Computed values

r2SCAN gives orthorhombic Cd2PbSSe2 (space group #44) (remark: doubtful) a hole mass (harmonic mean over directions) of 1.000 m_e.
rVV10 predicts that tetragonal Fe2NNiPt (space group #123) (at 5 GPa) has a density of states within about 0.2 eV of the Fermi level of 0.820 states/eV per atom, a spin polarisation near the Fermi level of -63.51 %, a largest spin moment on one atom of 2.465 μB, a magnetocrystalline anisotropy (positive for an easy axis) of 0.278 meV/atom, a magnetocrystalline anisotropy per volume (positive for an easy axis) of 3.932 MJ/m³ and an orbital moment of the most magnetic element of 0.043 μB.
rVV10 predicts that CH4 (space group I-43m) (at 1 GPa) (remark: without LO-TO splitting) has a top optical phonon of 3079 cm⁻¹.
r²SCAN+D3(BJ) predicts that monoclinic As5S3SbSe6 (space group #8) (-3% uniaxial deformation along [100]) has a mean electron mass of 0.19 electron masses.
r²SCAN-L gives rhombohedral Hf2N2Zr (space group #160) (at 5 GPa) a computed band gap of 0.00 eV.
HSE06 gives orthorhombic Bi3FeO7 (space group #20) (remark: not the ground state) a largest spin moment on one atom of 3.522 μB.
GFN1-xTB (tight binding) predicts that ZrIr7 (space group Fm-3m) has a volume of 16.4 Å³ per atom.
PBEsol+DMFT predicts that trigonal MoSeTe3Zr (space group #156) has a largest lasting moment of a d shell in the paramagnet of 0.058 μB, a largest instantaneous moment of a d shell of 1.812 μB and a mass enhancement of the quasiparticles of 1.023.
r²SCAN+SOC predicts that tetragonal CFe2SnW (space group #123) (in the unit cell of Fe2CrCSn) has a net moment of 0.77 μB per atom.
PBEsol gives KBi2NbSe6 (space group C2/m) an energy of formation of -0.53 eV per atom.
LDA gives tetragonal CrRh4 (space group #87) a net moment of 0.30 μB per atom.
PBEsol predicts that a sheet of MoReSe4 (+0.5% uniaxial strain along a shortest lattice vector) has a density of states within about 0.2 eV of the Fermi level of 0.439 states/eV per atom, an energy relative to the unstrained cell of 0.266 meV/atom and a uniaxial stress, positive in tension of 0.485 N/m.
PBEsol gives Co4ZnSi3 (space group R3) (-1.6% biaxial strain in the (0001) plane) a net moment of 0.16 μB per atom.
MACE-MPA-0 (machine-learned potential) predicts that Ru2Ta2C3 (space group C2/m) has a bulk modulus of 205 GPa.
PET-MAD-S 1.6 (machine-learned potential) gives Hg4AgAl3 (space group P4/mmm) a lowest optical phonon at the zone centre (negative if imaginary) of -48.81 cm⁻¹.
r2SCAN gives hexagonal AlB2Sb3 (space group #186) a reflectance at 589 nm of 35.89 %, a refractive index at 589 nm of 3.968, an extinction coefficient at 589 nm of 0.281, a refractive index at 193 nm of 1.227 and an extinction coefficient at 193 nm of 2.728.
r2SCAN gives monoclinic Cs2Hg2Te3 (space group #12) a hole mass (harmonic mean over directions) of 0.467 m_e.
rev-vdW-DF2 gives trigonal S4Se2W2Zr (space group #164) a volume of 20.0 Å³ per atom.
revTPSS gives rhombohedral BiCuGeSe (space group #160) (remark: doubtful: it includes the strain energy of another functional's geometry) an energy of formation of 0.05 eV per atom.
HSE06 gives PuSi2 (space group Cmmm) (remark: doubtful: the cell isn't fully relaxed) a volume of 18.9 Å³ per atom. Measurements on PuSi2 (I41/amd) find a volume of 17.99 Å³/atom (diffraction).
r2SCAN predicts that orthorhombic CoIr2Ni3Pd2Si4 (space group #42) (strained +0.75% in shear between [010] and [100]) has a mean distance to the nearest neighbour of 2.303 Å, a shortest distance from Co to its first shell of neighbours of 2.236 Å and a longest distance from Co to its first shell of neighbours of 2.483 Å.
TASK predicts that tetragonal Nb5Sn2V (space group #115) (remark: doubtful: the cells may differ in a second way, such as a distortion that only some of them made, so their differences needn't come from the stated change) has a density of states within about 0.2 eV of the Fermi level of 1.327 states/eV per atom.
TM gives cubic Fe7Ge6Zr4 (space group #229) (remark: doubtful) a density of states within about 0.4 eV of the Fermi level of 0.720 states/eV per atom, a spin polarisation near the Fermi level of -29.64 % and a largest spin moment on one atom of 1.417 μB.
PET-OMat-S (machine-learned potential) gives tetragonal FeRhTi4 (space group #123) (-0.5% uniaxial deformation along [110]) a volume of 14.8 Å³ per atom.
r²SCAN+D3(BJ) gives trigonal BrSbSe (space group #156) an energy of formation of -0.55 eV per atom.
PET-OMAD-S (machine-learned potential) gives tetragonal Ag2Pb2Y (space group #139) a volume of 24.4 Å³ per atom.
SevenNet-l3i5 (machine-learned potential) gives tetragonal AuNi2Ti2 (space group #127) a volume of 14.4 Å³ per atom.
PET-OMat-S (machine-learned potential) predicts that orthorhombic Ge2V (space group #70) has a volume of 14.9 Å³ per atom.
PBEsol predicts that rhombohedral As3GaIn3N (space group #160) (at 4 GPa) has a volume of 22.5 Å³ per atom.
HSE06 gives A15 Cr3Rh (space group #223) a density of states within about 0.2 eV of the Fermi level of 0.794 states/eV per atom.
HISS gives monoclinic C7H3IN4 (space group #4) (at 4.5 GPa) a computed band gap of 3.22 eV.
B3PW91 predicts that orthorhombic ordered In0.6Al0.4P0.8As0.2 (space group #44) has a computed smallest direct gap of 2.282 eV.